First-principles data

Calculations on monoclinic Ta₂WMoC₂ (Pm, monoclinic) with r2SCAN yield a phonon-limited resistivity at 300 K of 15.4 μΩ cm. Calculations on tetragonal Pt₅Au (P4/mmm, tetragonal) with HSEsol yield a density of states within about 0.2 eV of the Fermi level of 0.979 states/eV per atom. Calculations on rhombohedral ordered Sn₀.₆Si₀.₃Ge₀.₁ (R3m, rhombohedral) (+0.5% uniaxial deformation along [112̄0]) with PBEsol (remark: without LO-TO splitting) yield a highest zone-center phonon of 355 cm⁻¹. Calculations on rhombohedral ordered Ta₀.₅Nb₀.₅C (R3m, rhombohedral) with optB86b-vdW yield a volume of 11.4 Å³ per atom. With SCAN0, we obtain for cubic Ba₃PCl₃ (Pm3̄m, cubic) a calculated smallest direct gap of 2.532 eV. With optPBE-vdW, we obtain for trigonal MgScTi (P3m1, trigonal) (in the unit cell of MgScZr) a resistivity times mean free path, ρλ (in the basal plane) of 18.28 10⁻¹⁶ Ω m² and a resistivity times mean free path, ρλ (along c) of 36.84 10⁻¹⁶ Ω m². With r²SCAN+rVV10, we obtain for cubic RhSn₂ (Fm3̄m, cubic) a density of states within about 0.2 eV of the Fermi level of 0.360 states/eV per atom and a mean Fermi velocity of 8.962 10⁵ m/s. Calculations on tetragonal LaLuCu₂O₂Te₂ (P4mm, tetragonal) with PBEsol (remark: doubtful) yield a static dielectric constant of 21.2. With PBEsol, we obtain for monoclinic BaSr₃Mg₂Sb₄ (Cm, monoclinic) a transverse speed of sound in a polycrystal of 2.039 km/s and an elastic Debye temperature of 207.8 K. With MACE-MPA-0 (machine-learned potential), we obtain for orthorhombic W₂InGaO₈ (Imm2, orthorhombic) (at 6 GPa) a lowest optical phonon at the zone centre (negative if imaginary) of 73.45 cm⁻¹. With LDA, we obtain for 2H-AuAlO₂ (P6₃/mmc, hexagonal) a formation energy of -2.19 eV per atom. Calculations on rhombohedral CaCd₂Zn₂Se₅ (R3m, rhombohedral) with r2SCAN yield a hole mass (harmonic mean over directions) of 0.407 m_e. Calculations on trigonal Cs₂Y₂S₃Te (P3m1, trigonal) with r2SCAN yield a hole mass (harmonic mean over directions) of 0.500 m_e. Calculations on B19 TiPt with r2SCAN yield a density of states within about 0.2 eV of the Fermi level of 0.874 states/eV per atom and a mean Fermi velocity of 3.601 10⁵ m/s. Measurements on unstrained SrIn2O4 (Pnma) find a volume of 13.10 Å³/atom (diffraction). With r²SCAN+rVV10, we obtain for calcium ferrite-type strontium indate (-1.2% uniaxial deformation along [001]) a volume of 13.1 Å³ per atom. Calculations on trigonal ZrNbWN₃ (P3̄m1, trigonal) with r2SCAN yield a volume of 10.9 Å³ per atom.